DFT results

monoclinic aluminium niobate, +1% uniaxial strain along [100], other dimensions held by HSE06@PBE => calculated lowest direct bandgap 5.845 eV
arsenic(III) telluride (As2Te3), 2D slab, +4.8% biaxial strain in its plane by r²SCAN => calculated lowest direct bandgap 0.640 eV
ordered Cd0.5Hg0.5S in Cm, No. 8, -0.5% uniaxial strain along [100] by HSE06@PBE => calculated lowest direct bandgap 1.188 eV
CaMgAsI in Pmm2 by GGA-PBEsol => calculated lowest direct bandgap 1.317 eV
zinc-blende SiGe in F-43m by HSE06@PBE => calculated lowest direct bandgap 2.042 eV
ZrO2 in Pca21 by LDA => calculated lowest direct bandgap 3.871 eV [experiment: ZrO2 (monoclinic, P21/c): smallest direct gap 5.3 eV (electron energy loss spectroscopy)]
ordered Ge0.5Si0.5O2 in C2, No. 5, at 4 GPa by HSE06@PBE => calculated lowest direct bandgap 6.368 eV
InGaAlN3 in Cm, No. 8, -2.4% uniaxial strain along [100] by LDA => calculated lowest direct bandgap 1.377 eV
Ga3AlP2As2 in Pm, No. 6, +1.6% biaxial strain in the (001) plane, other dimensions held by GGA-PBE => calculated lowest direct bandgap 0.898 eV
SrCaZr2O6 in Cmmm by GGA-PBEsol => calculated lowest direct bandgap 3.310 eV
ordered In0.5Al0.5Sb in P3m1, No. 156 by HSE06@PBE => calculated lowest direct bandgap 1.077 eV
Ga3AlN4 in P3m1, -0.5% biaxial strain in the (10-10) plane by GW (G0W0@PBE) => calculated lowest direct bandgap 3.658 eV [experiment: Ga3AlN4 (alloy, P63mc): band gap 3.95 eV (film, 106 nm, 300 K, spectroscopic ellipsometry)]
ordered Ge0.25Si0.75 in P-4m2, No. 115, -1.5% biaxial strain in the (100) plane by GW (G0W0@PBEsol) => calculated lowest direct bandgap 0.827 eV
zinc-blende aluminium antimonide, +3% biaxial strain in the (001) plane by HSE06@PBE => calculated lowest direct bandgap 1.669 eV [experiment: unstrained AlSb (zincblende, F-43m): smallest direct gap 2.32 eV (77 K, optical)]
MgAg2SnS4 in I-4, No. 82 by HSE06 => calculated lowest direct bandgap 1.848 eV
Ga3InP4 in P3m1 by GW (G0W0@PBE) => calculated lowest direct bandgap 1.663 eV